Simulation summary

DFT-r2SCAN run on Zr2As2O (space group #12) finished: density = 5.779 g/cm³, mean distance to the nearest neighbour = 2.318 Å, lattice constant a = 11.79 Å, lattice constant b = 5.390 Å, lattice constant c = 7.211 Å, β of the conventional cell = 119.1 °
DFT-r2SCAN run on TiTaCr4 (space group #216), +1% biaxial strain in the (110) plane finished: density = 8.910 g/cm³, mean distance to the nearest neighbour = 2.555 Å, shortest distance from Ti to its first shell of neighbours = 2.829 Å, longest distance from Ti to its first shell of neighbours = 2.996 Å, strain normal to the (110) plane = -0.940 %
DFT-r2SCAN run on La2RuSe (space group #123) finished: density = 7.061 g/cm³, mean distance to the nearest neighbour = 2.942 Å, lattice constant a = 4.278 Å, lattice constant c = 5.884 Å, mean distance from the Ru site to its 6 nearest neighbours = 2.997 Å
DFT-r2SCAN run on Hf2SiAs3 (space group #115) finished: density = 9.319 g/cm³, mean distance to the nearest neighbour = 2.696 Å, lattice constant a = 3.645 Å, lattice constant c = 8.180 Å, mean distance from the Si site to its 8 nearest neighbours = 2.705 Å
DFT-r2SCAN run on Cu2CdGeS4 (space group #121) finished: density = 4.620 g/cm³, mean distance to the nearest neighbour = 2.300 Å, lattice constant a = 5.498 Å, lattice constant c = 10.47 Å, mean distance from the S site to its 4 nearest neighbours = 2.350 Å; vs observed: Cu2CdGeS4 (orthorhombic, Pmn21): density 4.6067 g/cm³ (from X-ray cell)
DFT-r2SCAN run on RhBiSe (space group P213) finished: density = 10.19 g/cm³, mean distance to the nearest neighbour = 2.608 Å, lattice constant a = 6.340 Å, mean distance from the Bi site to its 4 nearest neighbours = 2.711 Å; vs observed: density 10.47 g/cm³ (pyrite type, 298 K, ordered, X-ray density), a = 6.283 Å
DFT-r2SCAN run on AgRhSe2 (space group #166) finished: density = 7.876 g/cm³, mean distance to the nearest neighbour = 2.609 Å, lattice constant a = 3.678 Å, mean distance from the Ag site to its 6 nearest neighbours = 2.900 Å
DFT-r2SCAN run on BeCd3Te4 (space group Pmm2) finished: density = 5.611 g/cm³, mean distance to the nearest neighbour = 2.651 Å, lattice constant a = 4.443 Å, lattice constant b = 8.949 Å, lattice constant c = 6.376 Å, mean distance from the Be site to its 4 nearest neighbours = 2.515 Å
DFT-r2SCAN run on MgCdPb2N4 (space group #82) finished: density = 7.851 g/cm³, mean distance to the nearest neighbour = 2.143 Å, lattice constant a = 5.051 Å, lattice constant c = 10.07 Å, mean distance from the N site to its 4 nearest neighbours = 2.186 Å
DFT-r2SCAN run on Ca4TeSeF4 (space group #65) finished: density = 3.966 g/cm³, mean distance to the nearest neighbour = 2.517 Å, lattice constant a = 5.482 Å, lattice constant b = 12.34 Å, lattice constant c = 5.480 Å, mean distance from Te to its 20 nearest neighbours = 3.544 Å
DFT-PBEsol run on Co2Ni2GePb (space group P4mm) finished: density = 10.59 g/cm³, mean distance to the nearest neighbour = 2.386 Å, lattice constant a = 3.543 Å, lattice constant c = 6.433 Å, mean distance from the Pb site to its 9 nearest neighbours = 2.616 Å
DFT-r2SCAN run on LaNiCu2 (space group #160) finished: density = 7.515 g/cm³, mean distance to the nearest neighbour = 2.533 Å, lattice constant a = 4.151 Å, lattice constant c = 14.43 Å, mean distance from the La site to its 2 nearest neighbours = 2.839 Å